Calculated properties

CoPdCu<sub>2</sub>N (space group P4/mmm), -4.5% (001) biaxial strain by r²SCAN (remark: doubtful: the cells may be in different spin or electronic states, so their differences needn't come from the stated change) -> total energy per atom referenced to zero strain 31.74 meV/atom
TaHfInC (space group P-6m2) by r²SCAN -> resistivity ρ at 300 K 28.6 micro-ohm cm
FeCo<sub>2</sub>PtN (space group P4/mmm) by r²SCAN -> volumetric mass density 11.51 g/cm3, mean nearest-neighbour (NN) spacing 2.052 Å, a-axis length 3.765 Å, lattice constant c 3.898 Å, average of the 12 shortest interatomic distances from the Pt site 2.694 Å
Sn<sub>5</sub>S<sub>2</sub>Se<sub>2</sub>Te (space group R3m), in the unit cell of Ge<sub>5</sub>S<sub>2</sub>Se<sub>2</sub>Te by PET-MAD-S 1.6 (machine-learned potential) -> wavenumber of the lowest-lying optical phonon at the Brillouin zone centre (negative if imaginary) 46.17 cm⁻¹
ScPt<sub>2</sub>In (space group Cmcm) by LDA -> average volume per atom 16.8 Å³/atom
CaLuZn (space group I4mm) by WC -> DOS near E<sub>F</sub> (about ±0.2 eV) 0.891 states/eV per atom, average v<sub>F</sub> 2.954 10⁵ m/s, polarization-averaged intraband plasma energy 3.034 eV, unscreened plasma energy in the basal plane 3.133 eV, c-axis Drude plasma frequency 2.827 eV, directionally averaged resistivity–mean free path product 17.72 10⁻¹⁶ Ω m²
LaYGa<sub>2</sub> (space group P4/mmm) by WC -> calculated bandgap energy 0.00 eV
Ta2Rh2In (space group I4/mmm) by BEEF-vdW -> enthalpy of formation -0.41 eV per atom
LGSe (space group I-42d) by LDA -> largest normal-mode wavenumber at the simulation cell's Brillouin-zone center 365.5 cm⁻¹
In3Al2P2As3 (space group R3m), +1% biaxial strain in the (0001) plane by GGA-PBEsol -> wavenumber of the lowest-lying optical phonon at the Brillouin zone centre (negative if imaginary) 35.22 cm⁻¹
Zr<sub>2</sub>Ru (space group P-3m1) by GGA-PBEsol -> wavenumber of the lowest-lying optical phonon at the Brillouin zone centre (negative if imaginary) 108.0 cm⁻¹
AlB2-type HfB2 (space group P6/mmm), +3% uniaxial strain along [11-20] by r²SCAN -> average volume per atom 10.1 Å³/atom; vs experiment: unstrained HfB2 (P6/mmm): volume = 9.90 Å³/atom (diffraction)